Calculated properties

With PBE, we obtain for LaTaN$_{2}$O (Fmmm) a volume of 13.3 Å3/atom.
Calculations on Hg$_{5}$SSe$_{4}$ (R3m) (-1% uniaxial strain along [0001]) with Stillinger-Weber (force field) yield a volume of 27.4 Å3/atom.
With r²SCAN, we obtain for TaO$_{2}$ (Pa$\bar{3}$) a volume of 10.7 Å3/atom. In the lab, TaO2 (I41/a) shows a volume of 11.31 Å³/atom (diffraction).
Calculations on MoWO$_{6}$ (P4/mmm) (+1.5% biaxial strain in the (001) plane) with PET-OMat-S (machine-learned potential) yield a volume of 14.5 Å3/atom.
With PBEsol, we obtain for InAsO$_{4}$ (P3$_{1}$21) a volume of 14.9 Å3/atom.
With r²SCAN+D3(BJ), we obtain for ZrSnSe$_{4}$ (P$\bar{3}$m1) (-2% biaxial strain in the (0001) plane) a volume of 25.2 Å3/atom.
With PBE, we obtain for ZnSnF$_{6}$ (Pm) (-3% biaxial strain in the (100) plane) a volume of 13.1 Å3/atom. Measurements on unstrained ZnSnF6 (R-3) find a volume of 13.55 Å³/atom (diffraction).
Calculations on Bi2O2Te (I4/mmm) with PBEsol yield a volume of 19.9 Å3/atom.
Calculations on Cr$_{3}$Ge (Pm$\bar{3}$m) (-2.25% biaxial strain in the (111) plane) with MACE-MPA-0 (machine-learned potential) yield a volume of 12.0 Å3/atom.
With r²SCAN+rVV10, we obtain for Sc$_{3}$CdB (Pm$\bar{3}$m) (at 6 GPa) a volume of 19.3 Å3/atom.
With optB86b-vdW, we obtain for Al2PAs (P-4m2) a volume of 21.9 Å3/atom.
Calculations on cubic perovskite PbSnO3 (Pm-3m) with PBE yield a volume of 13.9 Å3/atom. Experimentally, PbSnO3 (Fd-3m) has a volume of 15.39 Å³/atom (diffraction).
Calculations on Na2AgNbO4 (P-6m2) with MACE-MPA-0 (machine-learned potential) yield a volume of 14.5 Å3/atom.
Calculations on In$_{2}$AlN$_{2}$Sb (I$\bar{4}$m2) with PBE yield a volume of 18.9 Å3/atom.
Calculations on pyrite-type PtAs$_{2}$ with MACE-MPA-0 (machine-learned potential) yield a volume of 18.4 Å3/atom. Measurements on it find a volume of 17.70 Å³/atom (diffraction).
Calculations on Cd$_{2}$SeTe (P$\bar{6}$m2) (at 1.5 GPa) with PBE yield a volume of 25.7 Å3/atom.